First-principles data

MnOs [Pm$\bar{3}$m] was studied in r2SCAN, where its modulus of rigidity (G) equals 141 GPa and its elastic modulus equals 359 GPa. When SrAg2Ge2 (I4/mmm) is measured, the volume is 21.49 Å³/atom (diffraction). Within r2SCAN, SrAg$_{2}$Ge$_{2}$ [I4/mmm] is found to have a V/N of 21.5 Å³/atom. Within AFQMC on the volume (with the RPA's size correction), Al$_{5}$As$_{2}$PSe$_{3}$ [Pmm2] is found to have an auxiliary-field QMC bulk modulus B of 55.2 GPa, an AFQMC atomic volume of 23.35 Å³/atom and an AFQMC volume correction of -1.0 %. Within r2SCAN, AlSi$_{6}$P [R3m] is found to have a theoretical density of 2.30 g/cm³, a formation energy ΔE$_{cp}$ relative to the most competing phases of 174 meV atom⁻¹ and an atomisation energy per atom of 4.39 eV per atom. Rb$_{2}$MnSe$_{3}$ [Cmcm] was studied in r2SCAN, where its heat of formation equals -1.05 eV per atom. Within r2SCAN, the (10$\bar{1}$0) face of w-BN [P6$_{3}$mc] is found to have an ionization potential of 6.64 eV. TlCuMnS2 [I-4m2] was studied in r2SCAN, where its net spin moment equals 0.00 Bohr magnetons per atom. Within HSE06+D3, C$_{15}$H$_{8}$O$_{2}$NF$_{3}$ [Cc] is found to have a computed band gap E$_{g}$ of 4.05 eV.